Calculated properties

Calculations on the actinium bromide AcBr3 (P63/m, No. 176) with r2SCAN+rVV10 yield a bulk modulus of 30 GPa.
Calculations on Li7Rh (Cmm2) with r2SCAN yield a calculated band gap of 0.00 eV.
Calculations on BiI3-type FeCl3 with r2SCAN+U+rVV10 yield a largest atomic moment of 4.06 μB, a magnetisation of 0.00 T and a lead of parallel spins over the best other order of -4 meV per magnetic atom. Experiment gives FeCl3 (R-3) an ordered moment of 4.3 μB (for Fe, 4.2 K, neutron diffraction).
Calculations on the calcium rhenium technetium oxide Ca2ReTcO6 (P21/c, No. 14) (transition: Curie) with r2SCAN linear response yield a Curie-Weiss temperature by linear response of -807 K and a magnon bandwidth by linear response of 215 meV.
Calculations on the cesium osmium oxide Cs2Os2O9 (Cm, No. 8) with r2SCAN yield a density of 4.14 g/cm³ and a cohesive energy of 4.63 eV/atom.
With PBE, we obtain for CsCl-type RhHo a density of 11.23 g/cm³, an energy above competing phases of -88 meV/atom and a states at Fermi level of 0.46 per eV per atom.
With r2SCAN, we obtain for the barium strontium mercury oxide Ba2Sr2Hg3O7 (R-3m, No. 166) a shear modulus of 13 GPa and a Young's modulus of 35 GPa.
With r2SCAN, we obtain for the barium manganese thorium oxide BaMn2ThO6 (P4/mmm, No. 123) a largest atomic moment of 3.35 μB, a magnetisation of 0.77 T, a size of the spin polarisation at Fermi level of 100 % and a lead of parallel spins over the best other order of 8 meV per magnetic atom.
Calculations on BeSiN2 (Pm, No. 6) with r2SCANh yield a volume of 8.2 Å³/atom. As measured, BeSiN2 (Pna21) has a volume of 8.36 Å³/atom (diffraction).
With r2SCAN, we obtain for the bismuth mercury oxide Bi2HgO6 (P-31m, No. 162) a volume of 14.5 Å³/atom.
Calculations on the calcium platinum boride CaPt6B3 (P-6m2, No. 187) with r2SCAN yield a density of 13.27 g/cm³, an energy above competing phases of 20 meV/atom, a cohesive energy of 6.00 eV/atom and a states at Fermi level of 0.31 per eV per atom.
With LAK, we obtain for the rubidium potassium zinc phosphide Rb2K2ZnP2 (R-3m, No. 166) an energy of formation of -0.54 eV/atom.